First-principles data

compound	space group	case	theory	result	experiment
CdTe<sub>2</sub>Zn	#8	-	hybrid DFT (HSE06)	cell volume per atom 32.0 Å³/atom	-
AsIn<sub>3</sub>P<sub>2</sub>	#8	-	hybrid DFT (HSE06)	effective mass of electrons 0.06 m0	-
GeRh<sub>2</sub>	#189	-	HISS	density of electronic states g(E) within roughly 0.2 eV on either side of the Fermi level 0.517 states/eV per atom	-
Cs2Li3I5	C2/m	at 6 GPa	DFT (r2SCAN)	static relative permittivity 6.5	-
Mg3BN3	P4/mmm	at 15 GPa	hybrid DFT (HSE06)	calculated smallest direct gap 1.535 eV	-
C<sub>2</sub>CoSc	#129	-	r²SCAN+rVV10	density of electronic states g(E) within roughly 0.2 eV on either side of the Fermi level 0.137 states/eV per atom	-
Cd<sub>2</sub>HgMgTe<sub>4</sub>	#111	at 1 GPa	hybrid DFT (HSE06)	ΔV/V<sub>0</sub> -2.392 %	-
1T-niobium ditelluride	#164	-0.5% uniaxial strain along [1-100]	r²SCAN+D3(BJ)	lowest optical-branch frequency at the BZ center (negative for an imaginary mode) 112.3 cm-1	-
Bi<sub>2</sub>KRbS<sub>4</sub>	#5	-	DFT (PBEsol)	ΔE<sub>f</sub> -0.76 eV per atom	-
Al<sub>2</sub>CaNiPt<sub>2</sub>	#65	-	DFT (r2SCAN)	ΔE<sub>f</sub> -0.94 eV per atom	-
LiAlGe	F-43m	-	MS2	calculated smallest direct gap 2.010 eV	-
MgZnAg2	Fm-3m	-	DFT (r2SCAN)	cell volume per atom 16.6 Å³/atom	volume 16.78 Å³/atom (diffraction)